At the PBE+D3(BJ) level, ordered W$_{0.75}$Mo$_{0.25}$Se$_2$ (space group Imm2, No. 44) (biaxially strained by +2% in the (010) plane) shows an a-axis lattice constant of 3.346 angstrom, a b-axis lattice constant of 25.35 angstrom, a lattice constant c of 5.796 angstrom, a mass density of 8.643 g/cm3, a mean distance to the closest neighbouring atom of 2.546 angstrom and a minimum first-shell distance around W of 2.541 angstrom.

At the rev-vdW-DF2 level, Ge2Ga2Te5 (space group R3m) (+1.5% biaxial strain in the (0001) plane) shows a mean atomic volume of 28 Å³ per atom.

At the GGA-PBEsol level, gallium(III) oxide (space group R$\bar{3}$, No. 148) (-2.4% strain applied along the [0001] axis) shows a calculated min. direct gap of 2.911 eV. Measurements on unstrained Ga2O3 (β, C2/m) find a smallest direct gap of 4.9 eV (ARPES).

At the PW91 level, barium calcium tungstate (space group I4/m, No. 87) shows a calculated E$_{gap}$ of 2.9 eV. In experiments on it, the band gap is 3.6 eV (powder, diffuse reflectance).

At the MACE-MPA-0 (machine-learned potential) level, ordered In$_{0.75}$Ga$_{0.25}$N (space group Pm, No. 6) (+3% strain applied along the [010] axis) shows an elastic strain energy of 6.199 meV per atom and a uniaxial stress σ (positive in tension) of 4.394 GPa.

At the GGA-PBE level, Lu (space group Fm-3m) shows a calculated E$_{gap}$ of 0.0 eV. When Lu (phase not stated) is measured, the band gap is 0 eV (metallic, no gap).

At the GFN1-xTB (tight binding) level, ordered W$_{0.25}$Mo$_{0.75}$S$_2$ (space group P$\bar{6}$m2, No. 187) (-0.75% strain applied along the [11$\bar{2}$0] axis) (remark: doubtful: it relaxed to a cell whose proportions differ from the given one's by over 8%) shows an effective mass of electrons of 0.92 m_0.

At the GGA-PBE level, strontium stannate (space group Imma, No. 74) shows a mass density of 6.130 g/cm3, a mean distance to the closest neighbouring atom of 2.172 angstrom, an a-axis lattice constant of 5.791 angstrom, a b-axis lattice constant of 8.156 angstrom, a lattice constant c of 5.835 angstrom and a shortest Sn–X distance (X any atom) of 2.090 angstrom. Measurements on SrSnO3 (perovskite, Pnma) find a density of 6.434 g/cm³ (from unit-cell volume).

According to GGA-PBE, In$_5$Al$_2$PAs$_6$ (space group Imm2, No. 44) has a mean atomic volume of 28 Å³ per atom.

According to r²SCAN, InGa4AlP6 (space group P3m1) has a directional harmonic mean hole mass ⟨1/m$_h$*⟩⁻¹ of 0.356 m_0.

At the GGA-PBEsol level, Re$_3$B (space group Cmcm, No. 63) (-2.4% strain applied along the [100] axis) shows a density of states within about 0.2 eV of the Fermi energy of 0.539 states/eV per atom.

At the GGA-PBE level, silver tetrathiophosphate (space group I$\bar{4}$2m, No. 121) shows a mean atomic volume of 22 Å³ per atom. When Ag3PS4 (Pmn21) is measured, the volume is 21.32 Å³/atom (diffraction).

According to GGA-PBEsol, silver arsenide (space group Pmm2, No. 25) (biaxially strained by -2% in the (001) plane) has a mean atomic volume of 17 Å³ per atom.

According to PBE+U, Ag$_2$CoNiF$_7$ (space group C2/m, No. 12) has a largest single-site spin moment (m$_{max}$) of 3.070 μB.

According to PBE+D3(BJ), Au$_2$AgSb (space group P$\bar{6}$m2, No. 187) has a density of states within about 0.2 eV of the Fermi energy of 0.452 states/eV per atom and a ⟨v$_F$⟩ of 8.180 10⁵ m/s.

According to GGA-PBEsol, perovskite lanthanum scandate (+1.5% strain applied along the [100] axis) has an a-axis lattice constant of 5.850 angstrom, a b-axis lattice constant of 8.009 angstrom, a lattice constant c of 5.611 angstrom, a mass density of 5.857 g/cm3, a mean distance to the closest neighbouring atom of 2.147 angstrom and a minimum first-shell distance around O of 2.091 angstrom. Experimentally, LaScO3 (Pnma) has a = 5.791, b = 8.095, c = 5.68 Å (diffraction, on the paper's own axes). Experimentally, unstrained LaScO3 (perovskite, Pnma) has a density of 5.786 g/cm³ (from unit-cell volume).